Calculated properties

At the isotropic Eliashberg theory in PBEsol level, LiCoSi (space group P4/nmm) shows a superconducting Tc within the isotropic approximation to Eliashberg theory of 0.0 K.
According to r2SCAN+rVV10, germanium dioxide (GeO2) (space group I-42d, No. 122) has an atomic volume of 15 Å³ per atom. Measurements on GeO2 (P42/mnm) find a volume of 9.20 Å³/atom (diffraction).
At the DD-r2SCANH with spin-orbit coupling level, bismuth oxide (Bi2O3) (space group P-3m1, No. 164) shows an offset of the lowest direct gap above the band gap computed with DD-r²SCANH of 0.48 eV.
At the r2SCAN+U level, Mn3WO6 (space group R3) shows a net spin moment of 0.5 μB/atom.